Ga1 Li1 O2 [No. 123]; MACE-MPA-0 (machine-learned potential); shear modulus (Hill average): 116.2 GPa; Young's modulus (Hill average): 284.2 GPa; elastic constant C11: 292.7 GPa; elastic constant C12: 76.67 GPa; elastic constant C13: 96.07 GPa; elastic constant C33: 454.6 GPa
ilmenite-type LiNbO3 [R-3]; MACE-MPA-0 (machine-learned potential); shear modulus (Hill average): 30.88 GPa; Young's modulus (Hill average): 81.44 GPa; elastic constant C11: 170.3 GPa; elastic constant C12: 72.11 GPa; elastic constant C13: 20.67 GPa; elastic constant C33: 127.9 GPa; vs experiment: LiNbO3 (R3c): shear modulus = 68 GPa, Young's modulus = 170 GPa
Al1 Ga4 In1 N6 [No. 8]; PET-MAD-S 1.6 (machine-learned potential); shear modulus (Hill average): 99.45 GPa; Young's modulus (Hill average): 252.8 GPa; highest zone-centre vibration of the computed cell: 739.0 cm⁻¹; energy of mixing from InGa5N6 and InAl5N6 in the Cm structure: 6.067 meV/atom
Al1 As4 Ga5 P2 [No. 1]; GFN1-xTB (tight binding); shear modulus (Hill average): 29.94 GPa; Young's modulus (Hill average): 76.32 GPa; highest zone-centre vibration of the computed cell: 377.5 cm⁻¹; energy of mixing from Ga3PAs2 and Al3PAs2 in the Imm2 structure: -18.93 meV/atom; Poisson's ratio (Hill average): 0.274; Vickers hardness (empirical estimate): 4.521 GPa
InGaAlAs3 [Imm2]; MACE-MPA-0 (machine-learned potential); shear modulus (Hill average): 26.68 GPa; Young's modulus (Hill average): 70.00 GPa
In3AsP2 [P4mm]; PET-OMat-S (machine-learned potential); shear modulus (Hill average): 27.29 GPa; Young's modulus (Hill average): 69.25 GPa; highest zone-centre vibration of the computed cell: 307.6 cm⁻¹
Ga1 In1 S3 [No. 155]; PBE; shear modulus (Hill average): 23.90 GPa; Young's modulus (Hill average): 64.94 GPa; elastic constant C11: 122.5 GPa; elastic constant C12: 71.51 GPa; elastic constant C13: 45.64 GPa
Cd1 Mg3 S1 Se1 Te2 [No. 25]; PET-MAD-S 1.6 (machine-learned potential); shear modulus (Hill average): 16.25 GPa; Young's modulus (Hill average): 43.35 GPa; highest zone-centre vibration of the computed cell: 315.8 cm⁻¹; energy of mixing from CdMg3SeTe3 and CdMg3SeS3 in the Pmm2 structure: 13.97 meV/atom; Poisson's ratio (Hill average): 0.334; longitudinal speed of sound in a polycrystal: 4.077 km/s
Cd1 H4 O4 Zn1 [No. 10]; MACE-MPA-0+D3(BJ) (machine-learned potential); shear modulus (Hill average): 26.58 GPa; Young's modulus (Hill average): 69.16 GPa; Poisson's ratio (Hill average): 0.301
In3As2Sb [Cm]; MACE-MPA-0 (machine-learned potential); shear modulus (Hill average): 18.15 GPa; Young's modulus (Hill average): 48.11 GPa; Poisson's ratio (Hill average): 0.325; Vickers hardness (empirical estimate): 2.741 GPa
Al1 Bi2 O6 Sc1 [No. 146]; PBE; shear modulus (Hill average): 62.86 GPa; Young's modulus (Hill average): 159.2 GPa; elastic constant C11: 240.0 GPa; elastic constant C12: 113.5 GPa
Co1 Ni3 Pd4 [No. 166]; EAM (force field); shear modulus (Hill average): 52.76 GPa; Young's modulus (Hill average): 143.0 GPa; elastic constant C11: 249.8 GPa; elastic constant C12: 127.8 GPa; elastic constant C13: 113.0 GPa; elastic constant C33: 271.6 GPa
cubic perovskite BaSnO$_3$; r2SCAN; shear modulus (Hill average): 102.5 GPa; Young's modulus (Hill average): 252.9 GPa; elastic constant C11: 293.3 GPa; elastic constant C12: 90.45 GPa; elastic constant C44: 103.3 GPa; Poisson's ratio (Hill average): 0.233; vs experiment: shear modulus = 99.9 GPa (ceramic, 298 K, 95% dense), Young's modulus = 244 GPa (powder, ultrasonic pulse-echo), Poisson's ratio = 0.22 (cubic, ceramic, 298 K, about 95% dense, derived from measured E and G)
O6 Sc1 Sr2 V1 [No. 87]; PBE; shear modulus (Hill average): 49.84 GPa; Young's modulus (Hill average): 134.8 GPa; elastic constant C11: 257.7 GPa; elastic constant C12: 83.53 GPa; elastic constant C13: 102.8 GPa; elastic constant C33: 281.0 GPa
Cu2 Ni1 Sn1 [No. 11]; SevenNet-0 (machine-learned potential); shear modulus (Hill average): 20.31 GPa; Young's modulus (Hill average): 57.87 GPa; Poisson's ratio (Hill average): 0.424; longitudinal speed of sound in a polycrystal: 4.104 km/s; transverse speed of sound in a polycrystal: 1.487 km/s; elastic Debye temperature: 209.8 K
Li3 Na1 Nb4 O12 [No. 5]; PBEsol; shear modulus (Hill average): 32.28 GPa; Young's modulus (Hill average): 83.63 GPa; highest zone-centre vibration of the computed cell: 811.1 cm⁻¹; Poisson's ratio (Hill average): 0.295; longitudinal speed of sound in a polycrystal: 5.162 km/s; transverse speed of sound in a polycrystal: 2.782 km/s